In the lab, Cr2CdO4 (Fd-3m) shows a volume of 11.34 Å³/atom (diffraction). With DFT (r2SCAN), we obtain for spinel Cr2CdO4 in Fd-3m, #227 a volume of 11.4 A^3/atom.
Measurements on Rb2CuTaSe4 (Fddd) find a volume of 31.01 Å³/atom (diffraction). Calculations on Rb2CuTaSe4 in Fddd with DFT (r2SCAN) yield a volume of 31.6 A^3/atom.
Calculations on Ag16Si7CS24 in P1, #1 with r2SCANh yield a volume of 21.2 A^3/atom.
Calculations on VGa2O4 in Imma, #74 with DFT (r2SCAN) yield a volume of 10.4 A^3/atom.
Calculations on CoTbSi in P4/nmm, #129 with DFT (r2SCAN) yield a volume of 17.6 A^3/atom.
Calculations on AgCd2AlSe4 in Pmn21 with HSE06+D3 yield a volume of 25.7 A^3/atom.
With r2SCAN+rVV10, we obtain for Ta4MnC2S4 in R-3m, #166 a volume of 14.9 A^3/atom.
With DFT (r2SCAN), we obtain for Cu64Be in Fm-3m (no spin) a volume of 11.5 A^3/atom.
Calculations on Ga5Ba3KSe10Cl2 in P1, #1 with r2SCAN+rVV10 yield a volume of 27.6 A^3/atom.
Calculations on SnMgO3 in Cmcm, #63 with r2SCAN+rVV10 yield a volume of 10.7 A^3/atom.
With DFT (r2SCAN), we obtain for ZnPdEr in P-62m, #189 a volume of 18.9 A^3/atom.
With r2SCAN+rVV10, we obtain for InCd2AgS4 in Pmn21, #31 a volume of 24.7 A^3/atom.
With r2SCAN+rVV10, we obtain for Sc4TaN5 in C2/m a volume of 11.0 A^3/atom.
Calculations on Cd3Se2S in Cmc21, #36 with r2SCAN+rVV10 yield a volume of 27.2 A^3/atom.
With DFT (r2SCAN), we obtain for La4CaSi3O13 in P63, #173 a volume of 13.7 A^3/atom.
Calculations on ScLaSe3 in Pnma, #62 with HSE06+D3 yield a volume of 23.2 A^3/atom.